Calculations on a (001)-oriented slab of AlSn4 (around 13 angstroms thick, outermost tin swapped out for lead) with DFT-HSE06 yield a calculated band-gap energy of 0.0 eV. Calculations on an ultrathin sheet of In7GaSe5S3 (Pm, monoclinic) (1 ML) with HISS yield a calculated band-gap energy of 2.8 eV. With DFT-HSE06, we obtain for a (110)-oriented slab of AuAg6Zn2 (thickness ≈ 11 Å, indices referred to the ordered cell, Pd substituted for the outermost Ag) a calculated band-gap energy of 0.0 eV. With HSEsol, we obtain for a (001)-oriented surface of MnIr4 (I4/m, tetragonal) (5.7 Å thin film) (remark: not the ground state) a calculated band-gap energy of 0.0 eV. With DFT-HSE06, we obtain for a (010)-oriented surface of ZrPt4Pd (Cmcm, orthorhombic) (17.8 Å thin film) a calculated band-gap energy of 0.0 eV. With DFT-r2SCAN, we obtain for zirconium titanate (Pmma, orthorhombic) a calculated band-gap energy of 2.2 eV. Measurements on ZrTiO4 (alloy, Pbcn) find a band gap of 3.65 eV (diffuse reflectance at room temperature). Calculations on BaPt2In (P63/mmc, hexagonal) with DFT-HSE06 yield a calculated band-gap energy of 0.0 eV. Calculations on Zr2N2O (I4/mmm, tetragonal) with HISS yield a calculated band-gap energy of 3.3 eV. With DFT-HSE06, we obtain for TaRh (P4/nmm, tetragonal) a calculated band-gap energy of 0.0 eV. Measurements on TaRh (phase not stated) find a band gap of 0 eV (a metal, no gap). Calculations on a (001)-oriented surface of Ir4InSe8 (F-43m, cubic) (15.9 Å thin film) with DFT-r2SCAN yield a calculated band-gap energy of 0.0 eV. Calculations on Co3NiCu3 (Fmm2, orthorhombic) with DFT-PBEsol yield a calculated band-gap energy of 0.0 eV. With DFT-HSE06, we obtain for a (010)-oriented surface of SrPt2As2 (P21/c, monoclinic) (6.7 Å thin film) a calculated band-gap energy of 0.0 eV. Experiment gives bulk SrPt2As2 (CaBe2Ge2 type, P4/nmm) a band gap of 0 eV (a metal, no gap).